When HgP2Cr2O8 (Fddd) is calculated with PBE+U, the net spin moment is 0.00 μB/atom.
When orthorhombic tridymite (SiO2) (C222_1) is calculated with PET-OMat-S (machine-learned potential), the volume is 15.6 Å³/atom. When it is measured, the volume is 15.08 Å³/atom (diffraction).
We ran GGA-PBEsol on RbLiF2 (C2/c) (+0.8% uniaxial strain along [100]) and found that its volume is 15.6 Å³/atom. When unstrained RbLiF2 (C2/c) is measured, the volume is 15.92 Å³/atom (diffraction).
When SnHfS2Se2 (P3m1) is calculated with optB88-vdW, the volume is 25.0 Å³/atom.